Within r²SCAN, TaNb2Ru [F-43m] is found to have a calculated band gap of 0.00 eV.
Within PBE0, monoclinic ScAgSSe [Cm] ((010) plane strained biaxially by -2%) is found to have a calculated band gap of 2.32 eV.
CdZn3Se3Te [Pmm2] was studied in Stillinger-Weber (force field), where its volume equals 25.4 Å³/atom.
tetragonal Zr₃ScIn₂Al₂ [I4mm] was studied in r²SCAN, where its energy of formation equals -0.47 eV/atom.
Within optB88-vdW, In2GaN3 [P-3m1] (-1% biaxial strain in the (0001) plane) is found to have a calculated smallest direct gap of 0.698 eV.
Within r²SCAN, rhombohedral Ca₂BiBr [R3̄m] (+2% strain applied along the [0001] axis) is found to have an energy relative to the unstrained cell of 1.179 meV/atom and a uniaxial stress, positive in tension of 0.580 GPa.
Within AM05+U+SOC, orthorhombic LuWO₄ [Cmmm] (remark: doubtful: a missing or small moment may come from starting with too little spin, or none) is found to have a density of states within about 0.2 eV of the Fermi level of 0.487 states/eV per atom.
Within r²SCAN, orthorhombic silver sulfate is found to have a calculated smallest direct gap of 1.904 eV.
Within r²SCAN+rVV10, Ba2LaRuO6 [P-1] (remark: not the ground state) is found to have a volume of 15.5 Å³/atom. In the lab, Ba2LaRuO6 (P-1) shows a volume of 15.59 Å³/atom (diffraction).
Within GGA-PBEsol, tetragonal CdZnGe₂As₄ [I4̄] is found to have a volume of 23.7 Å³/atom.
tetragonal Al₃P₂As [I4̄m2] was studied in GFN1-xTB (tight binding), where its elastic constant C44 equals 45.47 GPa, its Poisson's ratio (Hill average) equals 0.284, its Vickers hardness (empirical estimate) equals 5.256 GPa, its longitudinal speed of sound in a polycrystal equals 6.414 km/s, its transverse speed of sound in a polycrystal equals 3.521 km/s and its elastic Debye temperature equals 420.4 K.
Within AM05, scheelite-type hafnium germanate ((001) plane strained biaxially by +2.4%) is found to have a calculated band gap of 3.58 eV.
Within LDA (VWN), tetragonal Pd₂Ni₄ZnCd₅ [I4/mmm] (under an applied pressure of 4.5 GPa) is found to have a density of states within about 0.4 eV of the Fermi level of 0.411 states/eV per atom.
Within LDA, InAlPBi [P2221] is found to have an energy of formation of -0.09 eV/atom.
Within rVV10, trigonal TiSn₂Se₆ [P3̄1m] is found to have an elastic constant C33 of 41.95 GPa, an elastic constant C44 of 7.79 GPa and a Poisson's ratio (Hill average) of 0.329.
Ta2Al [P63/mmc] was studied in r²SCAN, where its energy of formation equals -0.16 eV/atom. As measured, Ta2Al (P42/mnm) has a formation enthalpy of -0.118 eV/atom (298 K, Knudsen effusion mass spectrometry).